Computed values

Formula	Symmetry	System	Method	Remark	Magnetic moment [μB per atom]	measured
copper manganese gallium sulfide (CuMnGaS3)	P1	spins up-up-down-down	DFT-r2SCAN	-	0.00	-
VPt7Ge2	I4/mmm	-	DFT-r2SCAN	-	0.17	-
manganese iron silicide (MnFe3Si4)	R3	-	DFT (LDA)	-	0.08	-
U-Co-Ni-Sn compound UCo2Ni2Sn	Imm2	+3.6% biaxial strain in the (100) plane, other dimensions held	DFT-r2SCAN	doubtful: the cells may be in different spin or electronic states, so their differences needn't come from the stated change	0.31	-
FeIr8	I4/mmm	+3% biaxial strain in the (001) plane	r²SCAN+rVV10	-	0.22	-
indium nickel fluoride (InNiF6)	R-3	spins alternating (10-10) planes	DFT-r2SCAN	-	0.00	-
CuCoBr2I2	P1	-	DFT (LDA)	-	0.00	-
Mn-Pd-Ni compound MnPd5Ni6	Pmm2	-	DFT-PBEsol	doubtful	0.75	-
Mn-Pt compound Mn2Pt3	I4/mmm	-	WC	not the ground state	1.72	-
Ni-Zn compound Ni8Zn	I4/mmm	+2% uniaxial strain along [110], other dimensions held	SOGGA	-	0.41	-
V-Ti-Al compound VTi5Al2	R-3m	-	HISS	-	0.54	-
Pt-Ni compound PtNi	R-3m	spins ferromagnetic	WC	-	0.45	Ni0.5Pt0.5 (alloy, Fm-3m): saturation moment per atom = 0.22 μB (average moment per atom)